| compound | space group | case | theory | remark | result | experimental value |
|---|---|---|---|---|---|---|
| Zr12Co15Al32 | R3m | - | r2SCAN meta-GGA | - | formation energy -0.54 eV/atom | - |
| Se4Ti5 | I4/m, #87 | - | r2SCAN meta-GGA | - | formation energy -1.18 eV/atom | - |
| AlGaSc2Te6 | Cm, #8 | - | r2SCAN meta-GGA | - | formation energy -0.90 eV/atom | - |
| Os4Sb12Tl | Im-3, #204 | - | r2SCAN meta-GGA | - | density 9.69 g/cm³; energy above competing phases 30 meV/atom; cohesive energy 3.81 eV/atom; states at Fermi level 1.21 per eV per atom | - |
| AgIn4Li3S8 | P-4, #81 | - | HSE06 hybrid DFT | - | computed band gap 2.67 eV | - |
| GaNaO6Si2 | C2/c, #15 | - | r2SCAN meta-GGA | - | bulk modulus 130 GPa | bulk modulus = 122 GPa (clinopyroxene, 300 K) |
| Ac2AuPd5 | P4/mmm, #123 | (112) slab | r2SCAN meta-GGA | on (112), nearest to Pd | energy of H2O's fragments side by side in r2SCAN -1.37 eV | - |
| GaNiSn | R-3m, #166 | (01-12) slab, NM calculation | r2SCAN meta-GGA | - | work function 4.55 eV | - |
| Se2Sn | Fd-3m, #227 | - | r²SCAN+rVV10 | - | computed band gap 0.54 eV | Se2Sn (1T layered hexagonal (trigonal), P-3m1): band gap = 1.0 eV (optical absorption) |
| RbK3Lu3HfO7N | Pmn21 | - | r²SCAN+rVV10 | - | net magnetic moment 0.00 μB/atom | - |
| Sr3Zr2O6 | Cmc21 | (311) surface | r2SCAN meta-GGA | may be polar | surface energy 0.90 J/m2 | - |
| As3GeLiSi2 | P63/m, #176 | - | r²SCAN+rVV10 | - | formation energy -0.21 eV/atom | - |
| KMg2O24Si8V4 | P2/m, #10 | - | r2SCAN meta-GGA | - | density 3.14 g/cm³; energy above competing phases 11 meV/atom; cohesive energy 6.18 eV/atom; states at Fermi level 0.27 per eV per atom | - |
| Cs3K(TeO3)2 | P321 | - | r²SCANh | - | formation energy -1.59 eV/atom | - |
| Sn2Ti | Fddd, #70 | - | HSE06 hybrid DFT | - | computed band gap 0.00 eV | - |
| AgAsNa2 | Cmcm, #63 | - | r²SCAN+rVV10 | - | density 4.28 g/cm³; energy above competing phases -52 meV/atom; cohesive energy 2.58 eV/atom | - |